First-principles data

Calculations on the (100) surface plane of Cu₈Ge (I4/mmm, no. 139) (11.4 Å film) with HSE (remark: doubtful) yield a density of states within about 0.2 eV of the Fermi energy of 0.226 states/eV per atom.
With r²SCAN, we obtain for In substituting for Zn in chalcopyrite ZnSnAs2 (I-42d) (1 in 8) (remark: doubtful) a substitution energy E_sub of 0.69 eV.
With HSE, we obtain for the (110) surface of HfZr2Ag (P4/mmm) (11.1 Å film) a work function of 3.80 eV.
Calculations on a thin (010)-oriented layer of Ca₂PbSnO₆ (about 12 Å thick (on the ordered crystal's own axes), with S for the outermost O) with r²SCAN yield a conduction band minimum below the vacuum level of 5.57 eV.
Calculations on MgTaRh₂ (I4/mmm, no. 139) with r²SCAN yield an enthalpy of formation of -0.62 eV per atom.
In the lab, CaFeOSe (Cmc21) shows an ordered moment of 3.52 μB (for Fe, 5 K, powder neutron diffraction). With GGA-PBEsol, we obtain for CaFeOSe (Pnma, no. 62) a maximum local spin moment of 2.867 μB.
With PET-MAD-S 1.6 (machine-learned potential), we obtain for a neutral Se monovacancy (6-fold site) in Sc₆ZrSe₈ (I4/mmm, no. 139) (30-atom cell, from the pure elements) a ΔEf of 4.14 eV.
With SevenNet-l3i5 (machine-learned potential), we obtain for a neutral S monovacancy (site 1 of 3) in ordered Mg₀.₅Cd₀.₅S₀.₇₅Se₀.₂₅ (R3m, no. 160) (32-atom cell, from the pure elements) a ΔEf of 3.74 eV.
With GGA-PBEsol, we obtain for a neutral native Ba interstitial in Ba₈Bi₅Se (I4̄, no. 82) (28-atom cell, from the pure elements) a ΔEf of -0.06 eV.
Calculations on Sr₂SeBr₂ (R3̄m, no. 166) with rVV10 yield a hole effective mass (harmonic mean over directions) of 0.811 m0, a G_Hill of 11.50 GPa, a Young's modulus (Voigt–Reuss–Hill average) of 29.43 GPa, an elastic constant C11 of 49.10 GPa and an elastic constant C12 of 14.50 GPa.
Calculations on Ru2Ni3AlSi4 (Cmmm) with r²SCAN (remark: doubtful: the cell and its end members may not have kept one structure) yield a mixing energy relative to Ru₂Ni₃Al₅ and Ru₂Ni₃Si₅ in the Cmmm structure of -53.19 meV atom⁻¹.
With LDA, we obtain for the (001) surface plane of Cd₃O₂Cl₂ (P2₁/c, no. 14) (11.9 Å film) (remark: doubtful: it includes the strain energy of another functional's geometry) a surface energy σ of 0.88 J/m^2.
Calculations on the (100) surface of Nb6WPt (I4/mmm) (11.4 Å film) with LDA yield a work function of 4.21 eV.
Calculations on the (112̄0) surface plane of ordered YCuGe₀.₅Sn₀.₅ (P3m1, no. 156) (8.7 Å film) with HISS (remark: doubtful: it includes the strain energy of another functional's geometry) yield a surface energy σ of 1.44 J/m^2.
Calculations on a neutral Ge-on-W antisite in WRu3Ge4 (R3) (32-atom cell) with r²SCAN yield a density of states within about 0.4 eV of the Fermi energy of 0.508 states/eV per atom.
With r2SCAN+SOC, we obtain for substitutional Zr on the Ti site in Ti₂Nb₂GaC₃ (P6₃/mmc, no. 194) (25% Zr) a density of states within about 0.4 eV of the Fermi energy of 0.423 states/eV per atom.